Simulation summary

BiSbNb2O8 (space group I-4) by r²SCAN → volume 13.0 Å3/atom
Zn4SSe3 (space group P3m1), -1.5% biaxial strain in the (0001) plane by Stillinger-Weber (force field) → volume 21.7 Å3/atom
tetragonal Sr2ScBiO6 (space group I4/m, no. 87) by MACE-MPA-0 (machine-learned potential) → volume 14.3 Å3/atom
La2SeSO6Cl2 (space group Pm) by GGA-PBEsol → volume 22.7 Å3/atom
monoclinic ordered In0.6Al0.2Ga0.2Sb (space group Cm, no. 8) by PET-MAD-S 1.6+D3(BJ) (machine-learned potential) → volume 32.0 Å3/atom
In2Ga2AlSb5 (space group I-4m2) by r²SCAN → volume 31.4 Å3/atom
trigonal Cu2Ga2Sn (space group P-3m1, no. 164) by HSE → volume 17.7 Å3/atom
tetragonal BaSr2Zn (space group I4/mmm, no. 139) by r²SCAN → volume 44.2 Å3/atom
W4MoAl (space group P4/mmm) by OFR2 → volume 15.5 Å3/atom
rutile tin dioxide, under biaxial strain of -1% in the (100) plane by r²SCAN → volume 12.1 Å3/atom [experiment: unstrained SnO2 (P42/mnm): volume 11.91 Å³/atom (diffraction)]
Sr3Fe2O5 (space group Immm) by SevenNet-l3i5 (machine-learned potential) → volume 15.1 Å3/atom
tetragonal Zr3CuZn2 (space group P4/mmm, no. 123) by MACE-MPA-0 (machine-learned potential) → volume 18.2 Å3/atom
rhombohedral InAl4P4N (space group R3m, no. 160) by PET-MAD-S 1.6+D3(BJ) (machine-learned potential) → volume 19.1 Å3/atom
trigonal Co2ZnGe2 (space group P-3m1, no. 164) by PET-OMat-S (machine-learned potential) → volume 13.7 Å3/atom
Ga7As3Sb4 (space group R3m) by PET-MAD-S 1.6+D3(BJ) (machine-learned potential) → volume 25.8 Å3/atom
trigonal germanium telluride (space group P3m1, no. 156) by r2SCAN+rVV10 → volume 30.9 Å3/atom [experiment: GeTe (Fm-3m): volume 26.81 Å³/atom (diffraction)]